Simulation summary

1. LaReZn<sub>2</sub> (space group P4/mmm): PET-OMat-S (machine-learned potential) volume per atom 19.1 A^3/atom
2. tetragonal HfO<sub>2</sub>, under biaxial strain of -2.4% in the (100) plane: PET-MAD-S 1.6 (machine-learned potential) volume per atom 10.8 A^3/atom [measured: unstrained HfO2 (P21/c): volume 11.53 Å³/atom (diffraction)]
3. SnSi<sub>3</sub>O<sub>8</sub> (space group P2/m): GGA-PBEsol volume per atom 8.9 A^3/atom
4. willemite-II Si<sub>3</sub>N<sub>4</sub>, pressurized to 20 GPa: GGA-PBE volume per atom 9.1 A^3/atom [measured: Si3N4 (P63/m) at ambient pressure: volume 10.39 Å³/atom (150 K, diffraction)]
5. HfMoN<sub>2</sub> (space group P-6m2), under biaxial strain of +0.5% in the (11-20) plane: CHGNet 0.3.0 (machine-learned potential) volume per atom 10.7 A^3/atom
6. delta-Al<sub>3</sub>Ni<sub>2</sub>: SevenNet-l3i5 (machine-learned potential) volume per atom 13.8 A^3/atom
7. SiC (space group I-4m2), under biaxial strain of +1% in the (001) plane: Tersoff (force field) volume per atom 10.8 A^3/atom [measured: unstrained SiC (R3m): volume 10.35 Å³/atom (diffraction)]
8. rhombohedral LaAlO<sub>3</sub> (space group R-3c), under biaxial strain of +1% in the (0001) plane: GGA-PBE volume per atom 11.4 A^3/atom [measured: unstrained LaAlO3 (R-3c): volume 11.05 Å³/atom (diffraction)]
9. HfTe<sub>2</sub> (space group P-3m1): rev-vdW-DF2 volume per atom 30.7 A^3/atom
10. Zr<sub>2</sub>Si<sub>3</sub>C<sub>5</sub> (space group R3m): GGA-PBEsol volume per atom 12.6 A^3/atom
11. YGaSc2B2N6 (space group C2), at 2 GPa: GGA-PBE volume per atom 12.4 A^3/atom
12. Cu4PtNi2Al (space group R-3m), at 3 GPa: GGA-PBEsol volume per atom 11.7 A^3/atom
13. Se (space group P3<sub>1</sub>21): DFT-LDA volume per atom 22.9 A^3/atom [measured: volume 27.26 Å³/atom (diffraction)]
14. AlPS<sub>4</sub> (space group I222), under biaxial strain of +0.8% in the (001) plane: r2SCAN+D3(BJ) volume per atom 24.3 A^3/atom [measured: unstrained AlPS4 (P222): volume 23.99 Å³/atom (diffraction)]
15. Hf3GeSn2 (space group P-6m2): rev-vdW-DF2 volume per atom 22.9 A^3/atom
16. β-BeO: GGA-PBEsol volume per atom 7.1 A^3/atom [measured: volume 6.97 Å³/atom (diffraction)]
17. GdY2MoB7 (space group Cmcm): PBE+U volume per atom 12.1 A^3/atom
18. Pb<sub>2</sub>HfTiO<sub>6</sub> (space group P4/mmm), pressurized to 5 GPa: SevenNet-0 (machine-learned potential) volume per atom 13.1 A^3/atom
19. Ti<sub>4</sub>C<sub>3</sub>N (space group R-3m), under biaxial strain of -2.4% in the (0001) plane: GGA-PBEsol volume per atom 9.4 A^3/atom
20. Ba<sub>2</sub>TiNbO<sub>6</sub> (space group Fm-3m): SevenNet-l3i5 (machine-learned potential) volume per atom 13.7 A^3/atom
21. TaSiC<sub>2</sub> (space group P3m1), under biaxial strain of +2% in the (0001) plane: GGA-PBEsol volume per atom 12.5 A^3/atom
22. HfRhGe (space group P-62m), under biaxial strain of -2% in the (0001) plane: r²SCAN volume per atom 16.0 A^3/atom
23. InAlO3 (space group Imma): vdW-DF volume per atom 10.7 A^3/atom
24. SrTiGeO<sub>5</sub> (space group P2<sub>1</sub>/c), under biaxial strain of -2.4% in the (001) plane: rigid-ion Morse (force field) (remark: doubtful) volume per atom 12.7 A^3/atom [measured: unstrained SrTiGeO5 (P21/c): volume 12.75 Å³/atom (diffraction)]